| formula | space group | method | remark | calculated E_g^dir [eV] | lab value |
|---|---|---|---|---|---|
| I₂Mg₂O₉ | #8 | DFT-r2SCAN | - | 2.50 | - |
| sodium trichloride | #19 | DFT-HSE06 | - | 4.11 | - |
| Br₄Cu₃Rb | #3 | DFT-HSE06 | - | 3.16 | - |
| Cl₂PdSe₄ | #107 | DFT-HSE06 | - | 1.04 | - |
| Ge₂LiO₆Sc | #146 | DFT-HSE06 | - | 4.97 | - |
| AuBiI₄ | #10 | DFT-PBE | - | 0.72 | - |
| B₃GaS₈Zn₂ | #81 | DFT-HSE06 | - | 3.83 | - |
| samarium sesquioxide | #182 | DFT-HSE06 | 4f levels left out | 3.89 | Sm2O3 (cubic, Ia-3): band gap = 5.0 eV |
| CdGaInS₄ | #160 | DFT-HSE06 | - | 1.39 | CdGaInS4 (phase not stated): smallest direct gap = 2.85 eV (single crystal, 77 K, optical absorption edge) |
| CaRbSb | #194 | DFT-HSE06 | - | 1.41 | - |
| Mn3O2F6 | C2/m | r2SCAN+U | - | 1.87 | - |
| GaInTe₄Tl₂ | #121 | DFT-HSE06 | - | 1.12 | GaInTe4Tl2 (alloy, I4/mcm): band gap = 0.88 eV (photocurrent spectrum) |